Computed values

Crystal & Symmetry & Theory & Remark & Highest zone-center phonon [cm-1] & experimental value \\
\hline
alpha-CsCl & Pm-3m & r2SCAN+rVV10 & without LO-TO splitting & 107 & CsCl (Pm-3m): highest zone-centre phonon = 101 cm⁻¹ (film, far-infrared transmission) \\
BaAl2GeO6 & C2/c & DFT (r2SCAN) & has imaginary modes; without LO-TO splitting & 921 & - \\
BeGeP2 & I-42d & DFT (r2SCAN) & without LO-TO splitting & 601 & - \\
Ba3Si2B6O16 & P-1 & DFT (r2SCAN) & without LO-TO splitting & 1385 & - \\
K3Y2ScS6 & C2/m & r2SCAN+rVV10 & without LO-TO splitting & 295 & - \\
Y4Fe3B6 & C2/m & DFT (r2SCAN) & without LO-TO splitting & 841 & - \\
Ba2Sc2(B2O5)(BO3)2 & C2/c & DFT (r2SCAN) & without LO-TO splitting & 1437 & - \\
CaMg5Se6 & C2/m & DFT (r2SCAN) & without LO-TO splitting & 318 & - \\
Hf3B4 & Immm & DFT (r2SCAN) & without LO-TO splitting & 732 & - \\
Ba6Ru2ON6 & R-3 & DFT (r2SCAN) & without LO-TO splitting & 764 & - \\
Cd2ZnTe2Se & Cmc21 & r2SCAN+rVV10 & without LO-TO splitting & 211 & - \\
MgZnTe2 & P-4m2 & r2SCAN+rVV10 & without LO-TO splitting & 280 & - \\
MnFe6Al5 & Cmmm & DFT (r2SCAN) & has imaginary modes; without LO-TO splitting & 383 & - \\
BaTiTeO6 & P312 & DFT (r2SCAN) & without LO-TO splitting & 693 & - \\
MnCr2Se3S & Cm & DFT (r2SCAN) & without LO-TO splitting & 334 & - \\
LuCu2O4 & I41/a & DFT (r2SCAN) & without LO-TO splitting & 662 & - \\
BiMn2O5 & Pbam & r2SCAN+U & without LO-TO splitting & 668 & - \\
ZnTeO3 & Pbca & DFT (r2SCAN) & without LO-TO splitting & 784 & - \\
SnSiS3 & P21/c & r2SCAN+rVV10 & without LO-TO splitting & 587 & - \\
Sr2PtO3 & Immm & DFT (r2SCAN) & has imaginary modes; without LO-TO splitting & 645 & - \\
Cd5Te4S & R3m & r2SCAN+rVV10 & without LO-TO splitting & 271 & - \\
Na2C2O4 & P21/c & DFT (r2SCAN) & without LO-TO splitting & 1657 & highest zone-centre phonon = 1643 cm⁻¹ (Raman microprobe) \\
Sr3Sc2O6 & I4/mmm & DFT (r2SCAN) & without LO-TO splitting & 681 & - \\
InAlS3 & Cmc21 & r2SCAN+rVV10 & without LO-TO splitting & 484 & - \\
Ta3W & P4/mmm & DFT (r2SCAN) & without LO-TO splitting & 187 & - \\
PdTeO3 & P21/m & r2SCAN+rVV10 & without LO-TO splitting & 702 & - \\
SrYCuTeSe2 & Cmcm & r2SCAN+rVV10 & has imaginary modes; without LO-TO splitting & 208 & - \\
EuGa2Si2O8 & P-3 & DFT (r2SCAN) & without LO-TO splitting & 1150 & - \\
Ba5V3O12Cl apatite & - & DFT (r2SCAN) & without LO-TO splitting & 884 & - \\
Er2O2S & P-3m1 & DFT (r2SCAN) & without LO-TO splitting & 488 & - \\
Mg3B7O13S & I-4c2 & DFT (r2SCAN) & has imaginary modes; without LO-TO splitting & 1263 & - \\
Cu3FeS4 & P-43m & DFT (r2SCAN) & without LO-TO splitting & 354 & - \\